Cs<sub>4</sub>HfSnCl<sub>12</sub> (No. 166), +3% biaxial strain in the (10-10) plane; DFT (LDA); mean atomic volume 28.5 Å3/atom
ordered Ba<sub>0.5</sub>Sr<sub>0.5</sub>HfO<sub>3</sub> (No. 123), at 3 GPa; DFT (r2SCAN); mean atomic volume 13.9 Å3/atom
PbSnI6, sheet; DFT (LDA); calculated VBM–CBM gap 0.81 eV
PbSb2O6-type SrSb2O6 (P-31m), -3% uniaxial strain along [0001], other dimensions held; HSE06@PBE; calculated direct gap E<sub>g</sub>,dir 4.955 eV
Ge<sub>2</sub>Sc<sub>2</sub>Te<sub>5</sub> (No. 164), +1.5% uniaxial strain along [0001]; rev-vdW-DF2; lattice constant a 4.159 Å; c-axis lattice parameter 17.31 Å; ρ<sub>calc</sub> 5.591 g/cm^3; avg. NN distance r<sub>NN</sub> 2.919 Å; min. Te–1NN distance 2.844 Å; distance from Te to its farthest first-shell neighbor 3.071 Å
germanium monoselenide, 2D slab, +3% biaxial strain in its plane; DFT-PBE (remark: without LO-TO splitting); highest-frequency Γ mode without LO–TO splitting 238 cm-1
ordered In<sub>0.75</sub>Ga<sub>0.25</sub>As (No. 215), +0.8% uniaxial strain along [111]; hybrid DFT (HSE06); calculated VBM–CBM gap 0.28 eV [experiment: unstrained In0.75Ga0.25As (alloy, F-43m): band gap 0.57 eV (13 K, photoluminescence)]
WMo<sub>2</sub>Si<sub>6</sub> (No. 21); hybrid DFT (HSE06); calculated direct gap E<sub>g</sub>,dir 1.059 eV
WZ aluminum arsenide; PET-OMat-S (machine-learned potential); mean atomic volume 23.6 Å3/atom [experiment: AlAs (F-43m): volume 22.67 Å³/atom (diffraction)]
beta-lutetium borate; DFT (r2SCAN); mean atomic volume 11.3 Å3/atom [experiment: volume 11.31 Å³/atom (diffraction)]
ordered Si<sub>0.125</sub>Ge<sub>0.875</sub> (No. 215), -0.8% biaxial strain in the (111) plane; Tersoff (force field); mean atomic volume 22.0 Å3/atom
SrAgAs (P63/mmc); PBE+D3(BJ); G<sub>VRH</sub> 35.43 GPa; Hill Young's modulus E<sub>H</sub> 87.36 GPa; stiffness matrix element C11 131.3 GPa; stiffness matrix element C12 48.70 GPa; stiffness matrix element C13 24.31 GPa; stiffness matrix element C33 68.19 GPa